NiAs-type FeN; DFT-r2SCAN; volume: 9 Å³/atom; vs measured: volume = 7.29 Å³/atom (diffraction)